Calculated properties

ordered ZnSe0.5Te0.5 (space group P3m1) was studied in MACE-MPA-0 (machine-learned potential) (remark: without LO-TO splitting), where its highest-frequency Γ mode without LO–TO splitting equals 190 1/cm.

Within revPBE, a sheet of WS2 (+1% biaxial strain in its plane) (remark: without LO-TO splitting) is found to have a highest-frequency Γ mode without LO–TO splitting of 417 1/cm.

MgCu2-type ThRu2 ((001) biaxial strain, ε = +2%) was studied in CHGNet 0.3.0 (machine-learned potential) (remark: without LO-TO splitting), where its highest-frequency Γ mode without LO–TO splitting equals 68 1/cm.

Within vdW-DF-cx, hexagonal MoP ((10-10) biaxial strain, ε = -1%) (remark: without LO-TO splitting) is found to have a highest-frequency Γ mode without LO–TO splitting of 421 1/cm. As measured, unstrained MoP (P-6m2) has a highest zone-centre phonon of 409 cm⁻¹ (single crystal, Raman at room temperature).

Within PET-OMat-S (machine-learned potential), intermetallic LuYCo4 (space group F-43m) (remark: without LO-TO splitting) is found to have a highest-frequency Γ mode without LO–TO splitting of 248 1/cm.

Sb2TiScO6 (space group Pmm2) was studied in PET-OMat-S (machine-learned potential) (remark: without LO-TO splitting), where its highest-frequency Γ mode without LO–TO splitting equals 744 1/cm.

Within PET-MAD-S 1.6 (machine-learned potential), AuSn3 (space group Pm-3m) (remark: without LO-TO splitting) is found to have a highest-frequency Γ mode without LO–TO splitting of 116 1/cm.

Within EAM (force field), B2 CoAl (uniaxial strain ∥ [111]: +1%) (remark: without LO-TO splitting) is found to have a highest-frequency Γ mode without LO–TO splitting of 375 1/cm.

zincblende CdS (space group F-43m) ((110) plane strained biaxially by +1.5%, remaining dimensions unchanged) was studied in DFT (PBEsol) (remark: without LO-TO splitting), where its highest-frequency Γ mode without LO–TO splitting equals 223 1/cm. Experiment gives CdS (F-43m) a highest zone-centre phonon of 246 cm⁻¹ (film, 4.1 nm, 100 K, in situ resonant Raman).

tungsten molybdenum nitride (W2MoN3) (space group P-6m2) ((0001) plane strained biaxially by +2%, remaining dimensions unchanged) was studied in DFT (PBEsol) (remark: without LO-TO splitting), where its highest-frequency Γ mode without LO–TO splitting equals 468 1/cm.

ordered Hg0.5Zn0.5S (space group P3m1) was studied in Stillinger-Weber (force field) (remark: without LO-TO splitting), where its highest-frequency Γ mode without LO–TO splitting equals 449 1/cm.

MgZnSSe (space group R3m) (on the lattice of CdZnSSe) was studied in PET-MAD-S 1.6 (machine-learned potential) (remark: without LO-TO splitting), where its highest-frequency Γ mode without LO–TO splitting equals 317 1/cm.

β-LiAl (uniaxial strain ∥ [001]: +2%) was studied in DFT (PBE) (remark: without LO-TO splitting), where its highest-frequency Γ mode without LO–TO splitting equals 359 1/cm.

Within DFT (r2SCAN), In6P5As (space group C222) ((001) plane strained biaxially by -2.4%, remaining dimensions unchanged) (remark: without LO-TO splitting) is found to have a highest-frequency Γ mode without LO–TO splitting of 354 1/cm.

Within PET-MAD-S 1.6 (machine-learned potential), Ge2Si (space group I-4m2) (remark: without LO-TO splitting) is found to have a highest-frequency Γ mode without LO–TO splitting of 398 1/cm.

Within AM05, iron chloride (FeCl2) (space group P42/mnm) (remark: not the ground state; without LO-TO splitting) is found to have a highest-frequency Γ mode without LO–TO splitting of 300 1/cm.

lithium gold phosphide (Li2AuP) (space group P63/mmc) was studied in DFT (r2SCAN) (remark: without LO-TO splitting), where its highest-frequency Γ mode without LO–TO splitting equals 433 1/cm.

intermetallic PtHg2 (space group P4/mmm) (uniaxial strain ∥ [110]: +1.5%) was studied in PET-MAD-S 1.6 (machine-learned potential) (remark: without LO-TO splitting), where its highest-frequency Γ mode without LO–TO splitting equals 163 1/cm.

Within SevenNet-l3i5 (machine-learned potential), HfRuSi (space group F-43m) (on the lattice of VRuSi) (remark: without LO-TO splitting) is found to have a highest-frequency Γ mode without LO–TO splitting of 283 1/cm.

Ga3Al2As4P (space group R3m) was studied in PET-OMat-S (machine-learned potential) (remark: without LO-TO splitting), where its highest-frequency Γ mode without LO–TO splitting equals 422 1/cm.

Within DFT (r2SCAN), Ga2NP (space group P3m1) (remark: without LO-TO splitting) is found to have a highest-frequency Γ mode without LO–TO splitting of 578 1/cm.

copper oxide (CuO) (space group P42/mmc) was studied in DFT (LDA) (remark: without LO-TO splitting), where its highest-frequency Γ mode without LO–TO splitting equals 569 1/cm. Measurements on CuO (monoclinic tenorite, C2/c) find a highest zone-centre phonon of 633.5 cm⁻¹ (powder, in situ Raman).

Al3PAs2 (space group P3m1) was studied in DFT (PBE) (remark: without LO-TO splitting), where its highest-frequency Γ mode without LO–TO splitting equals 418 1/cm.

tungsten selenide (WSe2) (space group P42/mnm) was studied in DFT (PBEsol) (remark: without LO-TO splitting), where its highest-frequency Γ mode without LO–TO splitting equals 294 1/cm. In experiments on WSe2 (P63/mmc), the highest zone-centre phonon is 310 cm⁻¹ (resonant Raman scattering).